Computed values

PBEsol+SOC predicts that NbHfCS (P6̄m2, No. 187) has a DOS within ~0.2 eV of EF of 0.343 states/eV per atom.
LAK gives TaAu (Cmme) a DOS within ~0.2 eV of EF of 0.695 states/eV per atom and a Fermi-surface average of vF of 4.979 10⁵ m/s.
PBEsol gives MnRh (Pm-3m) (+1.6% biaxial strain in the (110) plane) a DOS within ~0.2 eV of EF of 0.785 states/eV per atom, a Fermi-surface average of vF of 3.958 10⁵ m/s, a spin polarisation in the vicinity of the Fermi level of 78.21 %, a largest atomic spin magnetic moment of 3.462 Bohr magnetons, an energy relative to the unstrained structure of 8.063 meV/atom and an average in-plane normal stress (+ tensile, − compressive) of 5.689 GPa. In the lab, unstrained MnRh (tetragonal CuAu (L1_0) type, P4/mmm) shows an ordered moment of 2.3 μB (for Mn, 77 K, neutron diffraction).
r²SCAN gives NbHfSi (Ima2, No. 46) (lattice fixed to that of HfWSi) a DOS within ~0.2 eV of EF of 0.522 states/eV per atom, a free-carrier plasma energy averaged over all directions of 4.054 eV and a direction-averaged ρλ of 13.67 10⁻¹⁶ Ω m².
LDA gives Cu2ZnSnSe4 (I-42m) (remark: without LO-TO splitting) a maximum zone-center phonon frequency (no LO-TO splitting) of 231 cm-1. In the lab, Cu2ZnSnSe4 (I-4) shows a highest zone-centre phonon of 236 cm⁻¹ (powder, Raman).
SevenNet-0 (machine-learned potential) gives ordered Zn₀.₈Cd₀.₂S₀.₆Se₀.₄ (I4mm, No. 107) a C44 of 20.65 GPa, a Poisson's ratio (Hill) of 0.360, a longitudinal wave velocity of the polycrystalline aggregate of 4.128 km s⁻¹, a vt (polycrystal) of 1.933 km s⁻¹ and a Debye temperature ΘD from the average sound velocity of 238.6 K.
MS-B86bl gives NiCu₃Mo₂Ti₆ (I4mm, No. 107) a calculated band-gap energy of 0.00 eV.
PBEsol gives ordered Cs₀.₅Rb₀.₅CaAs (P4mm, No. 99) an atomic volume of 35.0 Å³ per atom.
HSE06 gives Al₂InAs₂P (Pm, No. 6) a calculated band-gap energy of 2.21 eV.
WC gives LuCu4In (F-43m) (+3.6% biaxial strain in the (001) plane) an atomic volume of 15.4 Å³ per atom.
r²SCAN predicts that orthorhombic stannous sulfide (Pnma, No. 62) ((010) biaxial strain, ε∥ = +2.4%, ε⊥ = 0) has a lowest zone-center optical phonon frequency (negative if imaginary) of 33.64 cm-1.
PBEsol+D3(BJ) gives AlGaPBi (Cc, No. 9) a calculated Eg (direct) of 0.482 eV.
r²SCAN gives Cu2CdSnTe4 (I-42m) (+0.8% uniaxial strain along [001]) a lowest zone-center optical phonon frequency (negative if imaginary) of 44.37 cm-1.
Stillinger-Weber (force field) gives Hg2Zn2Se3Te (R3m) a lowest zone-center optical phonon frequency (negative if imaginary) of 35.99 cm-1.
r²SCAN predicts that La6As3P (Cm) (remark: without LO-TO splitting) has a maximum zone-center phonon frequency (no LO-TO splitting) of 246 cm-1.
r²SCAN gives Re3S3SeTe2 (Cm) a largest atomic spin magnetic moment of 0.475 Bohr magnetons.
PBEsol predicts that ZnV₂O₆ (zinc metavanadate) (Amm2, No. 38) (remark: doubtful) has a hole effective mass (harmonic mean over directions) of 1.651 m_0.
PBEsol gives ordered Cd₀.₅Zn₀.₅O (P4̄m2, No. 115) an atomic volume of 13.9 Å³ per atom.
MACE-MPA-0 (machine-learned potential) predicts that BaSr2CaO4 (Cmmm) has a formation energy of -2.80 eV per atom.
HSE06 gives ZnRu₂V (P4/mmm, No. 123) (uniaxially strained by -1.5% along [110]) a DOS within ~0.2 eV of EF of 0.463 states/eV per atom, a Fermi-surface average of vF of 4.772 10⁵ m/s, an energy relative to the unstrained structure of 2.999 meV/atom and an axial stress under uniaxial loading (tensile positive) of -4.844 GPa.
rMS-RPBEl gives Ag₂CuPd₃O₆ (P2/m, No. 10) a DOS within ~0.4 eV of EF of 0.419 states/eV per atom.
PBEsol+DMFT gives Al₂Co₂Ge (P3̄m1, No. 164) a largest paramagnetic-state d-shell local moment at long times of 0.134 Bohr magnetons, a largest instantaneous d-electron local moment of 1.330 Bohr magnetons and an effective mass enhancement of 1.295.
r²SCAN predicts that Ga₂GeTe (I4̄2d, No. 122) (at 4 GPa) has a lowest zone-center optical phonon frequency (negative if imaginary) of 54.65 cm-1.
DSH predicts that Sr₂Nb₂O₇ (strontium pyroniobate) (C2/m, No. 12) has a calculated band-gap energy of 7.62 eV. Experimentally, Sr2Nb2O7 (layered perovskite, Cmc21) has a band gap of 3.9 eV.
LAK gives ZrScN₂ (R3̄m, No. 166) a DOS within ~0.2 eV of EF of 0.240 states/eV per atom and a Fermi-surface average of vF of 8.157 10⁵ m/s.
HSE06 gives ordered In₀.₂Ga₀.₈Sb (R3m, No. 160) (biaxially strained by -1.2% in the (0001) plane) a calculated band-gap energy of 0.47 eV.
PBEsol gives BaSrPd2P2 (P-3m1) a calculated band-gap energy of 0.00 eV.
TM gives Ga₃Ir₃Ti₂HfMg₃ (Imm2, No. 44) an atomic volume of 15.2 Å³ per atom.
r²SCAN predicts that Si₄C₃Ge (I4̄2m, No. 121) has a formation energy of 0.07 eV per atom.
PET-OMat-S (machine-learned potential) predicts that Ni₄YGe (Cmmm, No. 65) has an atomic volume of 14.0 Å³ per atom.
PBEsol gives ZrHfN₂Se (C2/m, No. 12) a hole effective mass (harmonic mean over directions) of 0.390 m_0, an isotropic shear modulus μ (Hill approximation) of 84.46 GPa, a Young's modulus E in the Hill approximation of 216.3 GPa, a maximum phonon frequency at Γ (simulation cell) of 671.8 cm-1, an excess enthalpy over a mechanical mixture of P3̄m1 Hf₂N₂Se and P3̄m1 Zr₂N₂Se of 0.102 meV/atom and a Poisson's ratio (Hill) of 0.280.
r²SCAN predicts that NaKCs₂OI₂ (Immm, No. 71) has a lowest zone-center optical phonon frequency (negative if imaginary) of 24.23 cm-1, an ε∞ (isotropic average) of 2.977 and a long-wavelength refractive index n∞ averaged over polarisation directions of 1.725.